Simulation summary

r²SCAN gives GdNi3Be2 (space group P6/mmm) a largest atomic magnetic moment of 7.08 μB, a saturation magnetic polarisation J_s of 1.13 T, a spin polarization ratio at the Fermi energy (absolute value) of 7 % and an energy of the lowest non-ferromagnetic order relative to the ferromagnetic state of 11 meV per magnetic atom. GGA-PBE gives VCr4 (space group I4/m) (no spin) a volume per atom of 12 Å³ per atom. HSE06 gives LiY2NbO6 (space group P21/c) a calculated band gap E_g of 5.2 eV. r²SCAN predicts that Ti2O3F (space group Amm2) has a formation enthalpy of -3.4 eV/atom. r²SCAN predicts that B2CS (space group I-42d) has a magnetic moment of 0.0 Bohr magnetons per atom. r2SCAN+U gives PbMn(BO3)2 (space group R-3) a magnetic moment of 0.0 Bohr magnetons per atom. r²SCAN predicts that MoFeB3 (space group Cmcm) has a volume per atom of 8 Å³ per atom. r²SCAN predicts that V4MnRu4Sn (space group R-3m) has a formation enthalpy of -0.3 eV/atom. GGA-PBE gives LiCrF4 (space group P2/c) a formation enthalpy of -2.7 eV/atom. GGA-PBE predicts that Rb3TlO3 (space group C2/m) has a formation enthalpy of -1.0 eV/atom. r2SCAN+rVV10 gives LiBa2GaS4 (space group P21/m) a formation enthalpy of -1.9 eV/atom. r²SCAN predicts that ScSiB (space group Imma) has an elastic shear modulus of 120 GPa and a Young's modulus of 285 GPa. r²SCAN gives MnNi3Be2 (space group P4/mmm) a largest atomic magnetic moment of 3.57 μB, a saturation magnetic polarisation J_s of 0.00 T, a spin polarization ratio at the Fermi energy (absolute value) of 0.0 % and an energy of the lowest non-ferromagnetic order relative to the ferromagnetic state of -246 meV per magnetic atom. rev-vdW-DF2 predicts that WSeS (tungsten sulfoselenide) (space group R3m) has a formation enthalpy of -0.7 eV/atom. Measurements on P2O5 (amorphous) find a shear modulus of 12.1 GPa and a Young's modulus of 31.3 GPa (293 K). r2SCAN+rVV10 gives o-phosphorus pentoxide an elastic shear modulus of 28 GPa and a Young's modulus of 70 GPa. r2SCAN+rVV10 predicts that Sr2Mn3P2S2 (space group P4/nmm) has a D_calc of 3.92 g/cc, an energy above the convex hull of competing phases of 160 meV/atom, an E_coh of 4.33 eV/atom and a density of states at the Fermi level of 0.06 per eV per atom. r²SCAN predicts that MnNi2Pd (space group P4/mmm) has a largest atomic magnetic moment of 3.79 μB, a saturation magnetic polarisation J_s of 1.28 T, a spin polarization ratio at the Fermi energy (absolute value) of 40 % and an energy of the lowest non-ferromagnetic order relative to the ferromagnetic state of 111 meV per magnetic atom. r2SCAN+rVV10 gives RbSnBr3 (rubidium tin bromide) (space group Cmcm) a first-step mass loss due to Br release of 27.0 %. r2SCAN+rVV10 predicts that Na2LaAcS4 (space group R-3m) has a D_calc of 4.31 g/cc, an energy above the convex hull of competing phases of 7 meV/atom and an E_coh of 4.94 eV/atom. r²SCAN predicts that CoMnFeTaO6 (space group P1) has a D_calc of 6.83 g/cc and an E_coh of 5.87 eV/atom. r²SCAN predicts that HoNiAl2 (space group Cmcm) has an elastic shear modulus of 64.8 GPa and a Young's modulus of 160 GPa. r2SCAN+U gives CrNbVO6 (space group Pc) a magnetic moment of 0.4 Bohr magnetons per atom. Experimentally, NaNb3O8 (Pmmn) has a volume of 14.05 Å³/atom (diffraction). GGA-PBEsol gives NaNb3O8 (sodium triniobate) (space group C2/c) a volume per atom of 12 Å³ per atom. r2SCAN+rVV10 gives RbAlSb2 (space group P42/mnm) a volume per atom of 35 Å³ per atom. r2SCAN+rVV10 gives spinel Co2VO4 a D_calc of 5.46 g/cc, an energy above the convex hull of competing phases of 52 meV/atom, an E_coh of 5.57 eV/atom and a density of states at the Fermi level of 0.10 per eV per atom. Experimentally, Ca3AlN3 (monoclinic, P21/c) has a density of 2.993 g/cm³ (single crystal, calculated from X-ray cell). r²SCAN predicts that Ca3AlN3 (space group Cmcm) (no spin) has a D_calc of 2.86 g/cc and an E_coh of 4.57 eV/atom. r²SCAN gives CrTiO3 (space group R3c) a magnetic moment of 0.4 Bohr magnetons per atom. r2SCAN+D4 gives AuS2I (space group Pnnm) a magnetic moment of 0.0 Bohr magnetons per atom. a study of an altermagnet's splitting in HSE06 (with r2SCAN+U's k-mesh correction) gives MnRuO4 (space group I41/a) (remark: from a coarse k-mesh) an average altermagnetic spin splitting (HSE06) of 0.102 eV. Experimentally, Ag2HgS2 (P21/c) has a volume of 20.34 Å³/atom (diffraction). r2SCAN+rVV10 predicts that Ag2HgS2 (space group C2/c) has a volume per atom of 24 Å³ per atom. r²SCAN predicts that Hf6IrPbBi (space group P-6) has a formation enthalpy of -0.4 eV/atom. r2SCAN+rVV10 predicts that RbHgCl3 (space group P4/mmm) has a D_calc of 4.73 g/cc, an energy above the convex hull of competing phases of 7 meV/atom and an E_coh of 2.57 eV/atom.